Task: estimate the DFT (PBEsol) result for Rb2CuVS4 (space group Fddd).
Answer: heat of formation -1.04 eV/atom

Task: estimate the BEEF-vdW result for orthorhombic lead hafnate (space group Pbam).
Answer: rigidity modulus μ of the isotropic aggregate 75.2 GPa, Young's modulus (isotropic average) 187 GPa, polycrystalline Poisson's ratio ν 0.244, C<sub>11</sub> 189 GPa, C<sub>12</sub> 75.5 GPa and C<sub>13</sub> 55.2 GPa

Q: What does DFT (r2SCAN) give for VNa<sub>3</sub>B<sub>6</sub>O<sub>13</sub> (space group P2<sub>1</sub>2<sub>1</sub>2<sub>1</sub>)?
A: The binding energy per atom relative to free atoms is 6.11 eV/atom.

Task: estimate the optB88-vdW result for ScSI (space group Pmmn).
Answer: lattice constant a 3.910 Å, b-axis lattice constant 5.083 Å and unit-cell parameter c 8.923 Å

Task: estimate the revPBE+D3 result for BaPdI<sub>4</sub>O<sub>12</sub> (space group P1).
Answer: heat of formation -0.64 eV/atom

Task: estimate the MS2 result for B2 CoAl (space group Pm-3m) (remark: in its own antiferromagnetic order).
Answer: magnetization M 0.00 μ_B/atom

Q: What does vdW-DF-cx give for defect chalcopyrite CdIn2Te4 (space group I-4)?
A: The average volume per atom is 34.7 A^3/atom.
Experiment gives it a volume of 34.10 Å³/atom (diffraction).

Q: What does RPBE give for MnB<sub>4</sub> (manganese tetraboride) (space group P2<sub>1</sub>/c)?
A: The lattice constant a is 5.468 Å, the b-axis lattice constant is 5.378 Å, the unit-cell parameter c is 5.501 Å and the interaxial angle β is 114.78 deg.
Experimentally, it has a = 5.476, b = 5.367, c = 5.502 Å (monoclinic, Peierls-distorted, single crystal, 300 K, P21/c setting, single-crystal X-ray diffraction, on the paper's own axes).